Calculated properties

Within r2SCAN+D3(BJ), 2H-SnS$_2$ (P-3m1, trigonal) is found to have a volume of 23 Å³/atom.

Within PBE+D3(BJ), tetragonal CaRb$_2$H$_2$Cl$_2$ (P4/mmm, tetragonal) is found to have a mean electron mass of 0.88 m_e.

Within SevenNet-0 (machine-learned potential), orthorhombic TiCrB$_3$ (titanium chromium boride) (Cmcm, orthorhombic) (remark: without LO-TO splitting) is found to have a top optical phonon of 1014 cm-1.

hexagonal Nb$_5$C$_6$ (niobium carbide) (P6$_3$/mcm, hexagonal) was studied in optB88-vdW, where its calculated band gap equals 0.0 eV.

In4Ga4SSe7 (P3m1) (-1.5% biaxial strain in the (0001) plane) was studied in HSE06@PBE, where its calculated smallest direct gap equals 1.508 eV.

Ag2MnTlF7 (Imma) was studied in r2SCAN meta-GGA, where its net moment equals 0.0 μB/atom.

monoclinic SiO$_2$ (Cc, monoclinic) (uniaxial strain ∥ [010]: +3%) was studied in RPBE (remark: doubtful), where its hole mass (harmonic mean over directions) equals 2.100 m_e.

orthorhombic intermetallic AgCuCd (Imma, orthorhombic) was studied in MACE-MPA-0 (machine-learned potential) (remark: without LO-TO splitting), where its top optical phonon equals 244 cm-1.

Within revTPSS, monoclinic Ru$_3$IrO$_8$ (ruthenium iridium oxide) (C2/m, monoclinic) (under biaxial strain of +1.5% in the (001) plane) is found to have a density of states within about 0.4 eV of the Fermi level of 0.496 states/eV per atom.

trigonal AlGa$_2$P$_3$ (aluminum gallium phosphide) (P3m1, trigonal) was studied in HSE06@PBE, where its calculated smallest direct gap equals 2.808 eV.

In experiments on Mo (Im-3m) at ambient pressure, the volume is 15.58 Å³/atom (diffraction). Mo (external pressure of 4.5 GPa) was studied in DFT (PBEsol), where its volume equals 15 Å³/atom.

Within DFT-LDA, a 2D slab of CdSnSSe (under an in-plane biaxial strain of -0.8%) is found to have a lowest optical phonon at the zone centre (negative if imaginary) of 56.18 cm⁻¹.

Within PET-OMat-S (machine-learned potential), tetragonal intermetallic WNb$_3$ (P4/mmm, tetragonal) (remark: without LO-TO splitting) is found to have a top optical phonon of 237 cm-1.

Within DFT-LDA, a 2D slab of WSe$_2$ (tungsten selenide) is found to have an ionization energy of 5.4 eV.

In the lab, Al2Se3 (Cc) shows a volume of 24.63 Å³/atom (diffraction). Within PET-OMAD-S+D3(BJ) (machine-learned potential), Al2Se3 (P61) is found to have a volume of 23 Å³/atom.

cubic Mg$_2$HfTiO$_6$ (magnesium hafnium titanium oxide) (Fm-3m, cubic) was studied in MACE-MPA-0 (machine-learned potential) (remark: without LO-TO splitting), where its top optical phonon equals 912 cm-1.

AgMnVO4 (Pnma) was studied in PBE+U, where its volume equals 13 Å³/atom.

Within r2SCAN meta-GGA, monoclinic Ni$_3$PdGeSi$_3$ (Pm, monoclinic) is found to have an energy of formation of -0.4 eV/atom.

Experimentally, KAlO2 (Pbca) has a volume of 14.35 Å³/atom (300 K, diffraction). cubic KAlO$_2$ (potassium aluminum oxide) (Fd-3m, cubic) was studied in DFT-LDA, where its volume equals 16 Å³/atom.

Within r2SCAN meta-GGA, trigonal HgPb$_2$S$_2$Te (P3m1, trigonal) is found to have an elastic constant C44 of 13.54 GPa, a Poisson's ratio (Hill average) of 0.372, a longitudinal speed of sound in a polycrystal of 2.293 km/s, a transverse speed of sound in a polycrystal of 1.034 km/s and an elastic Debye temperature of 110.2 K.

PtPdIr2Si4 (Pm) was studied in DFT (PBE), where its volume equals 15 Å³/atom.

Within PBEsol+D3, trigonal In$_5$AlN$_6$ (indium aluminum nitride) (P3m1, trigonal) ((0001) plane strained biaxially by +1.5%, remaining dimensions unchanged) (remark: doubtful: so small a gap may close between the k-points) is found to have a calculated band gap of 0.1 eV.

Within DFT (PBEsol), monoclinic SnWO$_5$ (tin tungsten oxide) (Pm, monoclinic) (-3.6% strain along [001], no Poisson relaxation) (remark: doubtful: the gap is so narrow that the bands may be inverted) is found to have a hole mass (harmonic mean over directions) of 2.131 m_e.

Within DFT-LDA, trigonal ZrSSe (P3m1, trigonal) (remark: doubtful: the gap is so narrow that the bands may be inverted) is found to have a hole mass (harmonic mean over directions) of 0.289 m_e.

Within PW91, rock-salt ScC (Fm-3m) is found to have a density of states within about 0.2 eV of the Fermi level of 0.688 states/eV per atom and a mean Fermi velocity of 5.766 10⁵ m/s.

rhombohedral Cd$_2$SeTe (R-3m, rhombohedral) was studied in DFT (PBEsol) (remark: without LO-TO splitting), where its top optical phonon equals 136 cm-1.

tetragonal TiNbO$_4$ (titanium niobium oxide) (I-4m2, tetragonal) (external pressure of 2.5 GPa) was studied in DFT (PBEsol), where its net moment equals 0.1 μB/atom.

Within r2SCAN meta-GGA, Ti3TaNb4Ru8 (P4mm) is found to have a lattice constant a of 3.060 Å, a lattice constant c of 26.12 Å, a density of 10.22 g/cm³, a mean distance to the nearest neighbour of 2.675 Å and a shortest distance from Ru to its first shell of neighbours of 2.614 Å.

Experimentally, unstrained FeBiO3 (R3c) has a volume of 12.48 Å³/atom (diffraction). rhombohedral FeBiO$_3$ (R3c, rhombohedral) (under biaxial strain of +3% in the (0001) plane) was studied in MACE-MPA-0 (machine-learned potential), where its volume equals 14 Å³/atom.

Within PET-OMat-S (machine-learned potential), Hg5S4Se (Cm) is found to have a shear modulus (Hill average) of 16.44 GPa, a Young's modulus (Hill average) of 44.20 GPa, a Poisson's ratio (Hill average) of 0.344, a longitudinal speed of sound in a polycrystal of 3.091 km/s, a transverse speed of sound in a polycrystal of 1.506 km/s and an elastic Debye temperature of 166.4 K.

In experiments on NiTi (CsCl type, Pm-3m), the formation enthalpy is -15.9 kcal/mol (298 K). Within DFT (PBEsol), monoclinic intermetallic NiTi (P2$_1$/m, monoclinic) is found to have an energy of formation of -0.4 eV/atom.

Within GFN1-xTB (tight binding), SnSi3 (P3m1) (+1.6% uniaxial strain along [11-20], other dimensions held) (remark: without LO-TO splitting) is found to have a top optical phonon of 439 cm-1.